Simulation summary

Within r2SCAN+D3(BJ), a neutral tellurium monovacancy (site 6 of 9) in Bi3 Sb1 Sc2 Te9 (P1, triclinic) (supercell size: 30 atoms) is found to have a calculated widest gap near the Fermi level of 0.511 eV and a calculated gap between filled and empty levels of 0.511 eV.
S8 Ta2 V1 W1 (Pmm2, orthorhombic) was studied in HSE06+D3(BJ), where its density of states within about 0.4 eV of the Fermi level equals 0.140 states/eV per atom and its largest spin moment on one atom equals 1.484 μB.
Within r2SCAN+rVV10, GaAl3PSb3 (R3m) is found to have an energy of formation of -0.25 eV per atom.
Within DFT-r2SCAN, Au1 Co1 S2 (P2/c, monoclinic) is found to have a calculated smallest direct gap of 0.169 eV.
Within r2SCANh, a neutral barium monovacancy in Ba2 Li3 N4 Nb1 (C2/c, monoclinic) (supercell size: 60 atoms) is found to have a calculated widest gap near the Fermi level of 2.643 eV, a net spin moment of the cell of 2 μB and a largest spin moment on one atom of 0.522 μB.
Within DFT-PBEsol, Zr substituting for Ti (14-fold site) in Ti4GeN2 (Cmcm) (1 in 24) is found to have a substitution energy of 0.36 eV.
Within DFT-HSE06, a (110)-oriented ordered In₀.₅Ga₀.₅Sb surface (I4̄2d, tetragonal) (t_film = 8.9 Å) is found to have an electron affinity of 3.73 eV.
a (100)-oriented ordered GaP₀.₆As₀.₄ surface (Imm2, orthorhombic) (t_film = 7.8 Å) was studied in BLYP (remark: doubtful: it includes the strain energy of another functional's geometry), where its surface energy equals 0.50 J/m².
Within rMS-RPBEl, vanadium replacing niobium (next to 2 Cu and 12 Nb) in Cu2 Nb3 (I4/mmm, tetragonal) (sublattice concentration 1/15) (remark: doubtful: it includes the strain energy of another functional's geometry) is found to have a substitution energy of -0.02 eV.
a (100)-oriented Ir2 La1 Mg4 surface (P4₂/mnm, tetragonal) (t_film = 8.4 Å) was studied in DFT-HSE06, where its calculated band gap equals 0.00 eV.
Within B3LYP, calcium replacing barium (4-fold site) in Ba3 Sb3 Y1 (C2/c, monoclinic) (sublattice concentration 1/12) is found to have a calculated widest gap near the Fermi level of 1.339 eV and a calculated gap between filled and empty levels of 1.339 eV.
Cobalt replacing niobium in Al1 Nb1 O6 Sr2 (Fm3̄m, cubic) (sublattice concentration 1/4) was studied in DFT-r2SCAN, where its lattice constant a equals 7.731 Å, its mean distance from the doped site to its 6 nearest neighbours equals 1.878 Å and its change in volume per atom equals -2.143 %.
When O3 Sr1 Ti1 (Pm-3m) is measured, the volume is 11.91 Å³/atom (diffraction). O3 Sr1 Ti1 (R3m, rhombohedral) was studied in DFT-r2SCAN, where its volume equals 12.0 Å³ per atom.
Within MACE-MPA-0 (machine-learned potential), antimony replacing arsenic in As1 In2 La5 (I4/mcm, tetragonal) (sublattice concentration 1/4) is found to have a substitution energy of -0.02 eV.
Within DFT-HSE06, Ca1 F5 V1 (C2/c, monoclinic) is found to have a lattice constant a of 9.050 Å, a lattice constant b of 6.497 Å and a lattice constant c of 7.701 Å.
Within DFT-r2SCAN, silicon replacing antimony (site 2 of 7) in Al6 In1 Sb7 (R3m, rhombohedral) (doped with 3.57% silicon) is found to have a calculated widest gap near the Fermi level of 1.255 eV and a calculated gap between filled and empty levels of 0.000 eV.
Within DFT-HSE06, the (110) surface of Ti4Ta4W3 (C2/m) (4.5 Å film) is found to have a density of states within about 0.2 eV of the Fermi level of 0.908 states/eV per atom.
Within SCAN+rVV10, a (101̄0)-oriented Al2 Ga1 P3 surface (P31m, trigonal) (t_film = 17.3 Å) (remark: doubtful: it includes the strain energy of another functional's geometry) is found to have a surface energy of 0.99 J/m².
Neutral carbon at an interstitial site in K2 Nb1 O6 Ru1 (Fm3̄m, cubic) (30-site supercell, all Δμ = 0 relative to the elemental phases) was studied in rMS-RPBEl (remark: doubtful: it includes the strain energy of another functional's geometry), where its defect formation energy equals 3.06 eV.
Within optB88-vdW, Pb substituting for In (next to 4 P) in AgIn3P2Se2 (P-4m2) (1 in 12) is found to have a calculated gap between filled and empty levels of 0.000 eV.
As1 Br6 K1 Li2 (R3̄, rhombohedral) was studied in DFT-PBEsol, where its bulk modulus equals 14 GPa.
Au1 Sb1 Sn3 (P2₁/c, monoclinic) was studied in BEEF-vdW, where its density of states within about 0.4 eV of the Fermi level equals 0.414 states/eV per atom.
Within DFT-HSE06, gold replacing aluminum in gamma′-Ni₃Al (sublattice concentration 1/8) (remark: doubtful) is found to have a net spin moment of the cell of 11.51 μB.
The (010) surface of ZrMnP (Pnma) (7.2 Å film) was studied in DFT-HSE06, where its net moment equals 0.93 μB per atom.